Calculated properties

BaNiSe2 (space group R-3m) by PBEsol → magnetic moment per atom 0.0 μB/atom
ordered Cd0.5Hg0.5Se (space group P-4m2), +1% equibiaxial strain in (001), other strain components zero by PBE+D3(BJ) → elastic strain energy 1.696 meV atom⁻¹, average in-plane normal stress (+ tensile, − compressive) 0.979 GPa
SrTiO3 (space group Amm2), lattice fixed to that of BaTiO3 by PBE → mean NN distance 2.037 angstrom, mean distance d_avg of the 12 nearest atoms from the Sr site 2.880 angstrom
ordered Si0.5Ge0.5 (space group Cm) by LDA → formation enthalpy 0.0 eV per atom
stannite Cu2ZnSnS4, +0.8% (100) biaxial strain by PBE → mean atomic volume 21 Å³/atom [measured: unstrained Cu2ZnSnS4 (I-4): volume 20.02 Å³/atom (293 K, diffraction)]
Ga3PSb2 (space group Imm2), lattice fixed to that of Ga3PAs2 by PBEsol → VRH shear modulus G 38.23 GPa, modulus of elasticity (Hill average) 103.4 GPa
Gd4Co7Ge6 (space group Im-3m) by PBE+U → largest single-site spin moment (m_max) 6.900 Bohr magnetons
YLuAl2O6 (space group P-3m1), +0.8% (10-10) biaxial strain by PBE → mean atomic volume 12 Å³/atom
SiNb2N3 (space group P-3m1), -2.4% (0001) biaxial strain by PBE → N(E) within ~0.4 eV of E_F 0.306 states/eV per atom, elastic strain energy 24.30 meV atom⁻¹, average in-plane normal stress (+ tensile, − compressive) -17.19 GPa
WMoSe4 (space group P-6m2), -1.6% biaxial strain in the (0001) plane by TASK → electron band mass 0.47 m_e
Fe5Ni (space group Cmmm), [100] axis strained uniaxially by +0.5% by PBEsol → calculated E_g 0.0 eV
ScPt3 (space group Pm-3m), lattice fixed to that of YPt3 by PBEsol → mean NN distance 2.872 angstrom, mean distance d_avg of the 12 nearest atoms from the Sc site 2.872 angstrom